Computed values

At the r2SCANh level, CsInBr3 [Imm2] shows a computed band gap of 3.69 eV.

According to HSE, AlGaY3N5 [R3m, no. 160] has a computed band gap of 2.54 eV.

According to HSE, Mg5S4Te [I-4m2, no. 119] (+2% (001) biaxial strain, out-of-plane dimension fixed) has a computed band gap of 2.53 eV.

At the HSE level, Cu2BaBP [I4mm, no. 107] (with the lattice vectors of BaIr2BP) shows a computed band gap of 0.00 eV.

At the CAM-B3LYP level, Ba2Nb2O7 [C2/m] shows a computed band gap of 8.74 eV.

Measurements on Ge0.25Sn0.75S (Pnma) find a band gap of 1.27 eV (nanostructure, diffuse reflectance). At the DD-r2SCANH level, Sn3GeS4 [Pm, no. 6] shows a computed band gap of 1.23 eV.

At the HISS level, LuYPAsO8 [I-4m2, no. 119] shows a computed band gap of 7.54 eV.

At the GGA-PBEsol level, Al4Pt5AgLa2 [Cmmm, no. 65] shows a computed band gap of 0.00 eV.

According to LDA, In4SnS7 [P-3m1, no. 164] (with the lattice vectors of SnIn4Se7) (remark: doubtful: the gap is so narrow that the bands may be crossed or inverted) has a computed band gap of 0.08 eV.

When ZnGeAs2 (I-42d) is measured, the band gap is 1.15 eV (chalcopyrite, at Γ). At the v2-sregTM level, chalcopyrite zinc germanium diarsenide [I-42d, no. 122] shows a computed band gap of 0.56 eV.

According to r2SCAN-L, NaCs2AsCl6 [Fm-3m, no. 225] has a computed band gap of 3.18 eV.

At the HSE level, strontium superoxide [C2/c, no. 15] (remark: doubtful) shows a computed band gap of 0.56 eV.

At the AM05 level, MoHfGe [Pnma, no. 62] ((100) biaxial strain, ε = +1.5%) shows a computed band gap of 0.00 eV.

According to HSEsol, TiNbGe [I4/mmm] has a computed band gap of 0.00 eV.

According to evGW0@r2SCAN, yttrium digermanate [C2/m, no. 12] has a computed band gap of 6.81 eV.

According to LDA, cubic perovskite CsHgF3 [Pm-3m] (-2.4% biaxial strain in the (111) plane) has a computed band gap of 0.56 eV.

In experiments on SnO2 (P42/mnm), the band gap is 3.6 eV (n-type). At the HSE level, rutile tin(IV) oxide shows a computed band gap of 2.93 eV.

Experiment gives unstrained LaCuOSe (ZrCuSiAs type, P4/nmm) a band gap of 2.8 eV. According to DD-RSH-CAM+SOC, LaCuOSe [P4/nmm] (on the lattice of LaCuOTe) has a computed band gap of 2.62 eV.

According to optPBE-vdW, SnV4Zr4Ge3 [I4mm, no. 107] has a computed band gap of 0.00 eV.

According to rSCAN, Al3Ga3N5As [P3m1, no. 156] has a computed band gap of 0.00 eV.

According to LDA, Mg5Ag [R32] (on the lattice of Mg5In) has a computed band gap of 0.00 eV.

At the HSE level, GaCuBr4 [I-4, no. 82] shows a computed band gap of 3.41 eV.

Experimentally, BN (R3m) has an optical gap of 5.95 eV (3-layer polytype, 8 K, micro-photoluminescence). According to HSE, r-boron nitride [R3m, no. 160] has a computed band gap of 5.36 eV.

According to r2SCAN+D3(BJ)+SOC, TaMoSSe3 [P3m1] has a computed band gap of 0.00 eV.